Simulation summary

SrZrO3 (R3c) | MACE-MPA-0+D3(BJ) (machine-learned potential) | volume 14 Å³/atom; vs experimental value: SrZrO3 (Pnma): volume = 13.79 Å³/atom (diffraction)